DFT results

tetragonal BaCuSeF (P4/nmm), at the r2SCAN geometry
functional: HSE06 with spin-orbit coupling
computed minimum direct energy gap: 2.47 eV
experiment: band gap 3.0 eV (optical measurement)

Y2Mo4O15 (P21/c), on the r2SCAN structure
functional: G₀W₀@r²SCAN
computed minimum direct energy gap: 5.81 eV